Calculated properties

TiS [P-6m2], (11-20) surface, 11.3 Å film / PBE / work function 3.52 eV
Fe2NiO3, (001)-oriented film, thickness of about 13 Å, with substitution of the outermost Fe by Cu / PBEsol / work function 4.72 eV
CoRh [R-3m, rhombohedral], (11-20) face, slab thickness = 6.6 Å / AM05 / work function 4.11 eV
monoclinic Cu2S3Sn, (010) face, slab thickness = 5.7 Å / PBEsol / work function 5.03 eV
CHf2N [P4/mmm, tetragonal], (110) face, slab thickness = 9.1 Å / rev-vdW-DF2 / work function 3.27 eV
W2MoSi6, (100) film, about 12 Å thick ({112} on the underlying tetragonal axes), with Ge for the outermost Si / RPBE / work function 4.46 eV
C2Hf3N, (001)-oriented film, thickness of about 14 Å, with substitution of the outermost C by P / optB88-vdW / work function 4.59 eV
ordered Hf0.5Ti0.5Te1.5Se0.5, 2D form / AM05 / work function 4.84 eV
Fe2STe [P21/m], sheet, 1 layer / PBE+D3(BJ) (remark: doubtful) / work function 4.46 eV
AgMo [P21/m, monoclinic], (010) face, slab thickness = 12.3 Å / PBE / work function 4.49 eV
Nb3Sn, (111)-oriented film, thickness of about 7 Å, with substitution of the outermost Sn by Au / PBE / work function 4.67 eV
VSe2 [P-3m1], sheet, 4 layers / PBEsol (remark: doubtful) / work function 5.11 eV [observed: VSe2 (P-3m1): work function 5 eV (film, 1 layer, 300 K, synchrotron photoemission)]
PtAs2 [C2/m], (001) surface, 16.6 Å film / optB88-vdW / work function 4.66 eV
BaNiS2 [P4/nmm, tetragonal], (100) face, slab thickness = 4.4 Å / PBE / work function 3.71 eV
B4Fe2Mo [Immm, orthorhombic], (001) face, slab thickness = 6.3 Å / PBE / work function 4.46 eV
L12 Ir3Ta, (111) face, slab thickness = 4.5 Å / r²SCAN / work function 4.90 eV